| formula | symmetry | case | theory | remark | result | expt. |
|---|---|---|---|---|---|---|
| orthorhombic ordered SrZr₀.₅Hf₀.₅O₃ | Pmm2, #25 | - | PBE | doubtful | directionally averaged hole effective mass (harmonic mean) 1.354 m₀ | - |
| w-indium nitride | - | +2.4% biaxial strain in the (0001) plane | HSE03 | doubtful: the step to a band edge, which was taken from another method's bands, may not hold here | theoretical band gap Eg 0.17 eV | unstrained InN (P63mc): band gap 0.7 eV (photoluminescence) |
| monoclinic ordered BaHg₀.₅Zn₀.₅O₂ | P2, #3 | +1.5% biaxial strain in the (100) plane | PBE | - | largest Ba–ligand distance in the first coordination shell 2.792 Å; out-of-plane strain normal to (100) -1.556 % | - |
| monoclinic ordered Al₁.₇₅In₀.₂₅NP | Cm, #8 | +3% biaxial strain in the (010) plane | PBE | - | energy relative to the unstrained structure 20.42 meV/atom; mean in-plane normal stress in the tension-positive convention 6.841 GPa | - |
| cubic MnCl₂ (manganese(II) chloride) | Fm3̄m, #225 | - | LDA | not the ground state | total magnetic moment per atom 1.67 Bohr magnetons per atom | - |
| monoclinic Ge₂Ni₃PdSi₂ | Pm, #6 | - | PBE | - | theoretical band gap Eg 0.00 eV | - |
| SeTeW | - | two-dimensional (2D) nanosheet | PET-OMAD-S (machine-learned potential) | - | in-plane ⟨Y2D⟩ 107.4 N/m | - |
| GaInAsBi | R3m | - | AM05 | - | enthalpy of formation -0.09 eV per atom | - |
| Ir7Pt | Cmmm | +1.2% biaxial strain in the (010) plane | r2SCAN | - | volume 14.6 Å³ per atom | - |
| CoCu5Sn6 | P-3m1 | -1% uniaxial strain along [1-100] | PBE | - | N(E) within ~0.4 eV of EF 0.454 states/eV per atom; energy relative to the unstrained structure 0.489 meV/atom; uniaxial stress (+ tensile, − compressive) -0.688 GPa | - |
| IrCoGeSi | P21 | -0.75% uniaxial strain along [100] | PBE | - | energy relative to the unstrained structure 0.328 meV/atom; uniaxial stress (+ tensile, − compressive) -1.057 GPa | - |
| anti-Ruddlesden-Popper Ba4Sb2O | I4/mmm | +3% uniaxial strain along [110], other dimensions held | PBE | - | energy relative to the unstrained structure 6.242 meV/atom; uniaxial stress (+ tensile, − compressive) 1.829 GPa | - |
| HfZrSb2ICl | - | sheet | HSE03 | doubtful | workfunction 4.69 eV | - |
| rhombohedral ordered Si₃.₅Ge₀.₅C₃ | R3m, #160 | - | rev-vdW-DF2 | - | enthalpy of formation -0.10 eV per atom | - |
| monoclinic ordered WS₁.₂Se₀.₈ | Cm, #8 | -2.4% biaxial strain in the (001) plane | GFN1-xTB (tight binding) | - | volume 17.0 Å³ per atom | - |
| orthorhombic CuLaO₄Sr | Cmcm, #63 | - | rSCAN | doubtful: it includes the strain energy of another functional's geometry | energy relative to the ordered I4mm structure 2.359 meV/atom | - |
| Ca5Ge3H | I4/mcm | - | PBE | - | volume 24.3 Å³ per atom | - |
| cubic Sr₂CoWO₆ (strontium cobalt tungstate) | Fm3̄m, #225 | - | PBE | - | total magnetic moment per atom 0.30 Bohr magnetons per atom | - |
| trigonal ordered In₀.₅Ga₀.₅As | P3m1, #156 | -1.6% biaxial strain in the (0001) plane | vdW-DF | - | theoretical band gap Eg 0.00 eV | In0.5Ga0.5As (alloy, F-43m): band gap 0.72 eV (polycrystal, 300 K, direct, n = 5e16 to 2.5e18 cm-3, photoconductivity) |
| orthorhombic ordered Sn₀.₁Si₀.₄Ge₀.₅ | Imm2, #44 | - | GFN1-xTB (tight binding) | without LO-TO splitting | highest optical phonon frequency at Γ 348 1/cm | - |
| rhombohedral Co₃NiRu | R3m, #160 | on the lattice of FeCo3Ni | PBEsol | - | N(E) within ~0.2 eV of EF 1.202 states/eV per atom; spin polarisation in the vicinity of the Fermi level -35.12 %; largest on-site spin moment 1.598 Bohr magnetons | - |
| Mn6FeNi7 | P4/mmm | -4.5% biaxial strain in the (001) plane | PBE | - | volume 12.3 Å³ per atom | - |
| monoclinic BiOSeTl | C2/m, #12 | - | PBE | - | O-site bond length averaged over the 6 nearest neighbours 2.705 Å | - |
| rhombohedral AlInO₃ | R3̄c, #167 | on the lattice of YAlO3 | HSE06@PBE | - | theoretical Eg^dir 3.472 eV | - |